formula & space group & system & functional & remark & electron affinity (EA) [eV] & experiment \\
\hline
(110)-oriented aluminum nitride surface & #216 & 4.6 Å film & PBE & - & 3.56 & AlN (wurtzite, P63mc): electron affinity = 1.9 eV (298 K) \\
(001)-oriented ordered Mg₀.₆Zn₀.₄O surface & #71 & 7.5 Å film & PBEsol+D3(BJ) & - & 3.19 & - \\
SiO2 & - & (110) film, about 12 Å thick & r2SCAN & - & 3.69 & - \\
diamond (carbon) & - & (111) slab, 10.3 Å film, hydrogen-capped & HSE06@PBE & - & 0.69 & - \\
(010)-oriented ordered Cd₀.₅Zn₀.₅F₂ surface & #65 & 14.0 Å film & PBEsol & - & 5.47 & - \\
(101̄0)-oriented wurtzite cadmium telluride surface & - & 8.1 Å film & PBE & - & 3.97 & CdTe (F-43m): electron affinity = 4.4 eV (approximate value) \\
beta-Si3N4 & P63/m & (0001) surface, 4.4 Å film & PW91 & - & 4.62 & Si3N4 (amorphous): electron affinity = 2.1 eV \\
(112̄0)-oriented MgCdZn₂S₄ surface & #156 & 4.0 Å film & PBE & - & 3.45 & - \\
CaPb₃I₈ & #164 & freestanding sheet, 1 layer & PBE & - & 3.63 & - \\
(111)-oriented cubic rubidium hexabromostannate surface & - & 6.4 Å film & PBEsol & - & 4.68 & - \\
(010)-oriented BiSb₃Se₂Te₄ surface & #8 & 8.4 Å film & PBEsol & - & 4.14 & - \\
ordered GaTe₀.₅Se₀.₅ & #160 & freestanding sheet, 3 layers & PBEsol+D3 & doubtful & 4.69 & - \\
(010)-oriented CsGeBr₂Cl surface & #8 & 4.0 Å film & BLYP & - & 2.25 & - \\
(110)-oriented zinc-blende beryllium telluride surface & - & 11.9 Å film & HSE06 & - & 3.34 & - \\
(100)-oriented Pb₂SnSe₂Te surface & #44 & 8.7 Å film & PBEsol & - & 3.95 & - \\
(001)-oriented B1 magnesium selenide surface & - & 8.2 Å film & PW91 & - & 3.41 & - \\
YPb2TaO6 & Amm2 & (010) surface, 12.4 Å film & r2SCAN & - & 3.07 & - \\
indium monosulfide & - & freestanding sheet & PBE+D3(BJ) & - & 3.67 & - \\
Bi2Sb2Se3Te3 & - & sheet & PBE & doubtful & 4.71 & - \\
BiSbI₆ & #149 & freestanding sheet, 1 layer & HSE06@PBE & - & 3.69 & - \\
(0001)-oriented corundum-type indium(III) oxide surface & - & 4.8 Å film & PBEsol & - & 4.41 & In2O3 (Ia-3): electron affinity = 4.45 eV \\
germanium disulfide & #137 & freestanding sheet, 1 layer & PBE+D3(BJ) & - & 4.18 & - \\
paralaurionite (HPbOCl) & - & freestanding sheet, 2 layers & LDA & - & 3.42 & - \\
AgBiOCl₂ & #63 & freestanding sheet, 1 layer & r²SCAN+rVV10 & - & 3.63 & - \\
(112̄0)-oriented Ga₂AlP₂As surface & #156 & 7.8 Å film & PBE0@PBE & - & 3.64 & - \\
MgCd₂Zn₃O₆ & - & film with its surfaces parallel to the (101̄0) planes, about 10 Å thick ({11-20} on the underlying hexagonal axes), with Hg for the outermost Cd & HSE06@PBE & - & 4.72 & - \\
SnSSe & P2/m & sheet, 5 layers & PBEsol+D3 & - & 5.26 & - \\
(010)-oriented ordered ZnS₀.₇₅Se₀.₂₅ surface & #8 & 5.8 Å film & LDA & - & 3.59 & - \\
(101̄0)-oriented 4H-silicon carbide surface & - & 10.7 Å film, hydrogen-capped & PBE0@PBE & - & 1.75 & - \\
(010)-oriented tellurium dioxide surface & #19 & 4.9 Å film & PBEsol & - & 2.65 & - \\
AlBN2 & R3m & (11-20) surface, 7.1 Å film & HSE06@PBE & - & 2.35 & - \\
indium monoselenide & #160 & freestanding sheet, 2 layers & PBE+D4 & - & 4.68 & InSe (layered, R3m): electron affinity = 4.45 eV (few layers) \\